DFT results

| Crystal | Space group | Case | Functional | Remark | Result | experimental value |
|---|---|---|---|---|---|---|
| Al2Zn2MgCa | No. 164 | neutral Mg-site vacancy (VMg), 36-atom supercell, referenced to the pure elements | PBEsol | - | formation energy 1.12 eV | - |
| Fe4P2O11 | No. 2 | - | r2SCAN | not the ground state | density 4.227 g/cm³; mean distance to the nearest neighbour 1.680 Å; lattice constant a 5.022 Å; lattice constant b 6.384 Å; lattice constant c 6.470 Å; mean distance from P to its 4 nearest neighbours 1.541 Å | - |
| SnIn2MgAs4 | No. 121 | Pb substitutional on In (PbIn), 1/10 substitution | HSE06 | - | substitution energy 1.37 eV | - |
| Ni5Co (010) surface | No. 65 | slab thickness = 10.4 Å | HSEsol | doubtful: the run may have ended in a false, metastable or unconverged electronic or spin state | work function 4.54 eV | - |
| pilsenite (Bi4Te3) | - | Sr substitutional on Bi (SrBi) (6-fold site), 1/16 substitution | PBEsol | - | substitution energy -2.46 eV | - |
| ZnCd3STe3 | No. 160 | - | MACE-MPA-0 (machine-learned potential) | - | formation energy -0.50 eV per atom | - |
| Ba6FeCoC8 | P-1 | - | r2SCAN | - | magnetic moment 0.08 μB per atom | - |
| W2Ba3O9 | No. 167 | - | HSE06 | - | lattice constant a 10.16 Å; lattice constant c 14.09 Å | a = 10.13, c = 13.96 Å (diffraction) |
| PbCd5S6 | No. 12 | - | PBEsol | - | bulk modulus 78 GPa | - |
| AuRh2La2 (110) surface | No. 65 | slab thickness = 11.4 Å | HSE06 | - | density of states within about 0.2 eV of the Fermi level 0.442 states/eV per atom | - |
| Cd2SnO4 | Pbam | Ge substituting for Cd, 25% Ge | rev-vdW-DF2 | - | computed widest gap near the Fermi level 0.599 eV; computed gap between filled and empty levels 0.599 eV | - |
| Si4CGe3 | No. 121 | N substitutional on C (NC), 1/8 substitution | HSE06 | doubtful: it includes the strain energy of another functional's geometry | substitution energy 0.33 eV | - |
| PbSbO2I | No. 11 | - | MACE-MPA-0 (machine-learned potential) | - | shear modulus (Hill average) 15.95 GPa; Young's modulus (Hill average) 40.57 GPa; Poisson's ratio (Hill average) 0.271; longitudinal speed of sound in a polycrystal 2.795 km/s; transverse speed of sound in a polycrystal 1.566 km/s; elastic Debye temperature 177.7 K | - |
| MnNi6Ga | P-6m2 | - | r2SCAN | doubtful | bulk modulus 193 GPa | - |
| SrCaBi6 | P4/mmm | Ba substituting for Sr, 1 in 4 | PET-OMAD-S (machine-learned potential) | - | substitution energy -0.12 eV | - |
| alpha-RuP4 (010) surface | - | slab thickness = 11.6 Å | r2SCAN+rVV10 | - | electron affinity 4.95 eV | - |
| Nb5Te4 | No. 87 | Na substitutional on Nb (NaNb) (12-fold site), 1/15 substitution | PBEsol | - | density of states within about 0.4 eV of the Fermi level 0.655 states/eV per atom | - |
| Si2CGe (110) surface | No. 42 | slab thickness = 8.1 Å | HSE06 | doubtful: it includes the strain energy of another functional's geometry | surface energy 1.33 J/m² | - |
| Al4Ir5Ta | No. 123 | neutral Al on the Ir site (AlIr) (8-fold site), simulation box of 40 atoms | SCAN+rVV10 | - | density of states within about 0.4 eV of the Fermi level 0.219 states/eV per atom | - |
| Cu3Ga | Pm-3m | - | r2SCAN | - | computed band gap 0.00 eV | - |
| Co3Fe | No. 166 | - | PBEsol+SOC | - | density of states within about 0.2 eV of the Fermi level 1.112 states/eV per atom; largest spin moment on one atom 2.240 μB; largest orbital moment on one atom, in size 0.072 μB | - |
| RuSn2 | I4/mcm | (100) surface, 15.9 Å film | r2SCAN | - | work function 4.39 eV | - |
| NiK2Cl4 (100) surface | No. 139 | slab thickness = 11.8 Å | HSE06 | - | ionization energy 6.67 eV | - |
| InSbSeTe2 | No. 166 | 2D sheet, thickness 1 layer | HSEsol | - | computed smallest direct gap 1.163 eV | - |
| PuSrO4 | No. 166 | N substitutional on O (NO) (4-fold site), 1/16 substitution | PBEsol+U | - | net spin moment of the cell 7.001 μB; largest spin moment on one atom 2.644 μB | - |
| Al2Ru3Ta (110) surface | No. 123 | slab thickness = 4.3 Å | r2SCAN | - | surface energy 2.65 J/m² | - |
| Hf3Ru2Ir | P4/mmm | neutral Ru vacancy, 24-atom cell | r2SCAN | - | density of states within about 0.4 eV of the Fermi level 0.415 states/eV per atom | - |
| Cu3Pt (311) surface | No. 221 | slab thickness = 6.6 Å | MEAM (force field) | - | surface energy 1.67 J/m² | - |
| Zn4Pd2Ba3 (110) surface | No. 12 | slab thickness = 8.3 Å | r2SCAN | - | work function 2.75 eV | - |
| Fe3Mn | No. 139 | - | BEEF-vdW | doubtful | magnetic moment 0.12 μB per atom | - |
| Sr2Mn2O5 | Pbam | Pb substituting for Mn, 1 in 8 | r2SCAN | not the ground state | lattice constant a 5.544 Å; lattice constant b 10.83 Å; lattice constant c 3.882 Å; mean distance from the doped site to its 5 nearest neighbours 2.348 Å; change in volume per atom 2.424 % | - |
| Pa3As4 | No. 220 | - | r2SCAN+SOC | - | density of states within about 0.4 eV of the Fermi level 1.796 states/eV per atom | - |